| crystal | symmetry | case | functional | remark | result | experiment |
|---|---|---|---|---|---|---|
| Ga2GeMgN4 | No. 82 | +1.5% biaxial strain in the (001) plane, other dimensions held | PET-OMat-S (machine-learned potential) | - | E(ε) − E(0) 5.619 meV per atom; half-trace of the in-plane stress tensor (compression negative) 4.889 GPa | - |
| tetragonal HfO2 | - | +1.5% biaxial strain in the (110) plane | PBE | - | E(ε) − E(0) 5.479 meV per atom; half-trace of the in-plane stress tensor (compression negative) 5.340 GPa | - |
| Ge4Si3Sn | No. 115 | +1.6% uniaxial strain along [001], other dimensions held | GFN1-xTB (tight binding) | without LO-TO splitting | top zone-centre optical mode 332 1/cm | - |
| GeIn2O7Si | No. 8 | - | r2SCAN | doubtful | m_h* (harmonic average over directions) 1.867 mₑ | - |
| HgZnS2 | P3m1 | - | PBE | - | lowest optical phonon frequency at Γ (imaginary shown as negative) 38.44 1/cm | - |
| HgPbS2 | No. 156 | - | rVV10 | - | average volume per atom 31.3 Å^3/atom | - |
| ErHf | No. 187 | - | PET-OMat-S (machine-learned potential) | - | K_0 67 GPa | - |
| Al2Ca | No. 191 | started as P6/mmm | PBE | - | lowest optical phonon frequency at Γ (imaginary shown as negative) 148.8 1/cm | - |
| H2O | No. 102 | - | r2SCAN+D3(BJ) | doubtful | unit-cell parameter a 3.349 angstrom | - |
| Na2Pt | No. 194 | +1.5% biaxial strain in the (10-10) plane | MACE-MPA-0 (machine-learned potential) | - | lowest optical phonon frequency at Γ (imaginary shown as negative) -31.61 1/cm | - |
| AgBiInNi2 | No. 156 | - | SevenNet-0 (machine-learned potential) | - | lowest optical phonon frequency at Γ (imaginary shown as negative) 54.65 1/cm | - |
| CsCl-type CaPd | - | - | PBEsol | - | near-Fermi-level density of states (DOS, window half-width ≈ 0.2 eV) 0.393 states/eV per atom; orientationally averaged unscreened plasma frequency 4.754 eV; orientation-averaged ρλ product 16.26 10⁻¹⁶ Ω m² | - |
| Al2GaN4Sc | No. 6 | - | PBE | - | average volume per atom 11.9 Å^3/atom | - |
| chalcopyrite AgAlSe2 | No. 122 | - | PBE | - | electron band mass 0.13 mₑ | - |
| GeN4SiZn2 | No. 7 | -0.5% biaxial strain in the (100) plane | PBE | - | electron band mass 0.25 mₑ | - |
| Cr2Te4V | No. 12 | -1% biaxial strain in the (001) plane | MACE-MPA-0 (machine-learned potential) | - | E(ε) − E(0) 1.483 meV per atom; half-trace of the in-plane stress tensor (compression negative) -0.998 GPa | - |
| GeY2Sb2Te7 | P3m1 | -1.5% biaxial strain in the (0001) plane | rev-vdW-DF2 | - | unit-cell parameter a 4.233 angstrom; lattice constant c 24.29 angstrom; mass per unit volume 6.110 g/cm^3; average nearest-neighbor distance 2.994 angstrom; minimum first-shell coordination distance d_min of Y 2.990 angstrom; maximum distance from Y to its first-shell neighbors 3.137 angstrom | - |
| AgO | No. 131 | +0.75% biaxial strain in the (001) plane | PBEsol | without LO-TO splitting | top zone-centre optical mode 473 1/cm | - |
| CuInO2 | No. 194 | - | HSE06 | - | calculated E_gap 1.92 eV | - |
| SiGe | P63/mmc | - | PET-OMat-S (machine-learned potential) | - | average volume per atom 18.4 Å^3/atom | - |
| H2Na2OSe | No. 6 | at 8 GPa | PBE+D3(BJ) | doubtful | electron band mass 0.33 mₑ | - |
| Ge2HfO6Sn | No. 123 | - | MACE-MPA-0 (machine-learned potential) | - | lowest optical phonon frequency at Γ (imaginary shown as negative) -240.5 1/cm | - |
| AsGaInSb | No. 160 | +3% uniaxial strain along [0001] | LDA | - | lowest optical phonon frequency at Γ (imaginary shown as negative) 46.08 1/cm | - |
| F6LiP | No. 148 | +1% biaxial strain in the (0001) plane | PBEsol | doubtful | m_h* (harmonic average over directions) 9.335 mₑ | - |
| Cl6InK3 | No. 225 | at 1.5 GPa | PET-MAD-S 1.6 (machine-learned potential) | - | average volume per atom 29.8 Å^3/atom | Cl6InK3 (P21/c) at ambient pressure: volume = 27.65 Å³/atom (295 K, diffraction) |
| CN2Nb4 | No. 139 | +0.75% biaxial strain in the (001) plane | PBEsol | - | near-Fermi-level density of states (DOS, window half-width ≈ 0.2 eV) 0.475 states/eV per atom | - |
| AlTaO4 | P-4m2 | at 4.5 GPa | PBEsol | - | average volume per atom 9.6 Å^3/atom | AlTaO4 (C2/m) at ambient pressure: volume = 11.73 Å³/atom (diffraction) |
| Al3As4In | No. 215 | +0.5% uniaxial strain along [110] | PBE+D3 | - | average volume per atom 24.4 Å^3/atom | - |
| ScBa2TaO6 | Pmm2 | - | PBEsol | doubtful | m_h* (harmonic average over directions) 1.635 mₑ | - |
| K2SnCl6 | Fm-3m | at 1 GPa | LDA (VWN) | - | electron band mass 0.38 mₑ | - |
| NaCl-type BrNa | - | - | PBEsol | - | calculated E_gap 4.07 eV | band gap = 7.1 eV |
| CCr2NNb2 | No. 99 | -1.5% biaxial strain in the (001) plane | LDA | - | average volume per atom 10.7 Å^3/atom | - |